rSCAN gives CdRhNiHg (F-43m) (constrained to the CdRhNiIn lattice) a mean density of states in a window of roughly ±0.2 eV centred on EF of 0.280 states/eV per atom, an average electron speed at the Fermi level of 6.350 10⁵ m/s and a highest spin magnetic moment among all atomic sites of 0.000 Bohr magnetons.

vdW-DF-cx+SOC gives HfMnIrRh (F-43m) a mean density of states in a window of roughly ±0.2 eV centred on EF of 0.327 states/eV per atom, a highest spin magnetic moment among all atomic sites of 3.808 Bohr magnetons and a maximum absolute local orbital moment of 0.043 Bohr magnetons.

HSE gives VIr (Pm-3m) a mean density of states in a window of roughly ±0.2 eV centred on EF of 0.571 states/eV per atom, a spin polarisation near the Fermi level of 87.27 % and a highest spin magnetic moment among all atomic sites of 1.631 Bohr magnetons.

HSE gives TaCo2Al (Fm-3m) (-2.25% uniaxial strain along [110], other dimensions held) a mean density of states in a window of roughly ±0.2 eV centred on EF of 0.139 states/eV per atom, a spin polarisation near the Fermi level of 96.75 %, a highest spin magnetic moment among all atomic sites of 1.354 Bohr magnetons, an E_strain of 8.405 meV atom⁻¹ and a σ_uniaxial (tensile > 0) of -9.277 GPa. When unstrained TaCo2Al (Fm-3m) is measured, the ordered moment is 0.75 μB (for Co).

LDA gives MgScPdNi (F-43m) a mean density of states in a window of roughly ±0.2 eV centred on EF of 0.626 states/eV per atom, an average electron speed at the Fermi level of 5.534 10⁵ m/s, a direction-averaged Drude plasma frequency of 6.494 eV and a ⟨ρλ⟩ (orientational average) of 7.306 10⁻¹⁶ Ω m².

LDA predicts that D03 Fe3Ga (under 6 GPa) has a mean density of states in a window of roughly ±0.2 eV centred on EF of 1.065 states/eV per atom, an average electron speed at the Fermi level of 1.974 10⁵ m/s, a spin polarisation near the Fermi level of 3.57 % and a highest spin magnetic moment among all atomic sites of 2.250 Bohr magnetons. Experiment gives Fe3Ga (Fm-3m) at ambient pressure an ordered moment of 1.5 μB (for Fe, 298 K, site A).

WC gives Ni3Ag3Sn2 (P-6m2) a mean density of states in a window of roughly ±0.2 eV centred on EF of 0.615 states/eV per atom.

SG4 gives Ge7C3 (Imm2) a mean density of states in a window of roughly ±0.2 eV centred on EF of 0.165 states/eV per atom.

r2SCAN+rVV10 gives Cd4Bi2O (I4/mmm) a mean density of states in a window of roughly ±0.2 eV centred on EF of 0.257 states/eV per atom.

r²SCAN gives V4SiC2P (P-6m2) a mean density of states in a window of roughly ±0.2 eV centred on EF of 0.526 states/eV per atom.

HSEsol+SOC gives W2NbC2Si (Cm) a mean density of states in a window of roughly ±0.2 eV centred on EF of 0.399 states/eV per atom.

WC predicts that L12 FeCu3 (remark: not the ground state) has a mean density of states in a window of roughly ±0.2 eV centred on EF of 1.595 states/eV per atom, an average electron speed at the Fermi level of 1.532 10⁵ m/s, a spin polarisation near the Fermi level of -85.71 % and a highest spin magnetic moment among all atomic sites of 2.603 Bohr magnetons.

r²SCAN predicts that Co3Ga2Ge (Cmmm) (shear strain of +2.4% between the [100] and [001] directions) has a mean density of states in a window of roughly ±0.2 eV centred on EF of 0.346 states/eV per atom, a spin polarisation near the Fermi level of 25.09 %, a highest spin magnetic moment among all atomic sites of 0.756 Bohr magnetons, an E_strain of 2.027 meV atom⁻¹ and a τ_shear of 2.292 GPa.

r²SCAN predicts that MgIrZn (Imma) has a mean density of states in a window of roughly ±0.2 eV centred on EF of 0.515 states/eV per atom, a direction-averaged Drude plasma frequency of 5.087 eV and a ⟨ρλ⟩ (orientational average) of 11.89 10⁻¹⁶ Ω m².

r²SCAN predicts that ordered Sr1.5Ca0.5Cu (P4/mmm) has a mean density of states in a window of roughly ±0.2 eV centred on EF of 0.942 states/eV per atom, a direction-averaged Drude plasma frequency of 3.877 eV, a bare in-plane plasma frequency ωp,ab of 3.806 eV, a Drude plasma energy ħω_p along the c axis of 4.016 eV, a ⟨ρλ⟩ (orientational average) of 16.25 10⁻¹⁶ Ω m² and a ρλ perpendicular to the c-axis of 15.61 10⁻¹⁶ Ω m².

LDA predicts that Mg2YPd3 (P4/mmm) has a mean density of states in a window of roughly ±0.2 eV centred on EF of 0.458 states/eV per atom.

optB88-vdW gives LaNi2Mg (R-3m) a mean density of states in a window of roughly ±0.2 eV centred on EF of 0.614 states/eV per atom and an average electron speed at the Fermi level of 3.656 10⁵ m/s.

optB86b-vdW predicts that SbO2At (Cmcm) (-2% (001) biaxial strain) has a mean density of states in a window of roughly ±0.2 eV centred on EF of 0.311 states/eV per atom.

MS1 predicts that ordered YIn0.5Al0.5 (Amm2) has a mean density of states in a window of roughly ±0.2 eV centred on EF of 0.828 states/eV per atom.

r²SCAN gives V2W (I4/mmm) a mean density of states in a window of roughly ±0.2 eV centred on EF of 1.137 states/eV per atom, an average electron speed at the Fermi level of 4.257 10⁵ m/s, a direction-averaged Drude plasma frequency of 7.037 eV, a bare in-plane plasma frequency ωp,ab of 7.441 eV, a Drude plasma energy ħω_p along the c axis of 6.150 eV and a ⟨ρλ⟩ (orientational average) of 5.122 10⁻¹⁶ Ω m².

HSE gives LaHgSi (I4_1md) a mean density of states in a window of roughly ±0.2 eV centred on EF of 0.430 states/eV per atom, a polycrystalline shear modulus in the Voigt-Reuss-Hill approximation of 51.93 GPa, a Hill-averaged Young's modulus of 128.1 GPa, an elastic stiffness c11 of 137.3 GPa, an elastic stiffness c12 of 45.50 GPa and an elastic stiffness c13 of 46.71 GPa.

r²SCAN predicts that Ta4SiC2As (P-6m2) has a mean density of states in a window of roughly ±0.2 eV centred on EF of 0.234 states/eV per atom.

GGA-PBEsol predicts that Li5Ag (P-62m) has a mean density of states in a window of roughly ±0.2 eV centred on EF of 0.407 states/eV per atom, a polycrystalline shear modulus in the Voigt-Reuss-Hill approximation of 9.08 GPa, a Hill-averaged Young's modulus of 23.97 GPa, an elastic stiffness c11 of 32.92 GPa, an elastic stiffness c12 of 20.56 GPa and an elastic stiffness c13 of 10.96 GPa.

HSE gives ScLaSi2 (Amm2) a mean density of states in a window of roughly ±0.2 eV centred on EF of 0.579 states/eV per atom, an average electron speed at the Fermi level of 3.362 10⁵ m/s, a polycrystalline shear modulus in the Voigt-Reuss-Hill approximation of 49.09 GPa, a Hill-averaged Young's modulus of 123.0 GPa, a ν_VRH of 0.253 and a polycrystalline P-wave velocity of 5.740 km s⁻¹.

revTPSS predicts that Zr3NbGa2C2 (P3m1) (constrained to the Zr3NbAl2C2 lattice) has a mean density of states in a window of roughly ±0.2 eV centred on EF of 0.362 states/eV per atom.

optB88-vdW predicts that YCdCu (I4mm) has a mean density of states in a window of roughly ±0.2 eV centred on EF of 0.783 states/eV per atom and an average electron speed at the Fermi level of 4.201 10⁵ m/s.

HSE predicts that PdNiSn (P4_2/mmc) has a mean density of states in a window of roughly ±0.2 eV centred on EF of 0.339 states/eV per atom.

GGA-PBEsol gives ordered AlTe0.5S0.5 (R3m) a mean density of states in a window of roughly ±0.2 eV centred on EF of 0.280 states/eV per atom and an average electron speed at the Fermi level of 6.847 10⁵ m/s.

SOGGA predicts that ZnAu2Al (P63/mmc) has a mean density of states in a window of roughly ±0.2 eV centred on EF of 0.207 states/eV per atom.

LDA (VWN) predicts that Y2AlSi2 (Immm) (-0.5% (001) biaxial strain) has a mean density of states in a window of roughly ±0.2 eV centred on EF of 0.490 states/eV per atom.

SCAN gives Cu3SbS4 (P-43m) a mean density of states in a window of roughly ±0.2 eV centred on EF of 0.242 states/eV per atom.

mBEEF predicts that CdRh2Al (Fm-3m) has a mean density of states in a window of roughly ±0.2 eV centred on EF of 0.308 states/eV per atom and an average electron speed at the Fermi level of 7.257 10⁵ m/s.